DFT results

rVV10 gives V3Se2 [I4/mmm, #139] a V/N of 17 Å³/atom.
GGA-PBEsol gives InGa3PAs3 [R3m, #160] (+2% [1-100] uniaxial strain) a V/N of 24 Å³/atom.
EAM (force field) gives Al3NiPt4 [I4/mmm, #139] (remark: doubtful: it relaxed to a cell whose proportions differ from the given one's by over 8%) a V/N of 15 Å³/atom.
HSE predicts that L12 trinickel silicide (-1% [110] uniaxial strain) has a V/N of 10 Å³/atom.
N12 gives Ga2NAs [P3m1, #156] a V/N of 16 Å³/atom.
r²SCAN gives NaYRuH6 [F-43m, #216] ((111) plane strained biaxially by -0.8%) a V/N of 9 Å³/atom.
When LiAlSi (F-43m) is measured, the volume is 17.38 Å³/atom (diffraction). PET-OMAD-S (machine-learned potential) predicts that half-Heusler LiAlSi has a V/N of 17 Å³/atom.
HSE gives NbMo2 [Cmcm] a V/N of 16 Å³/atom.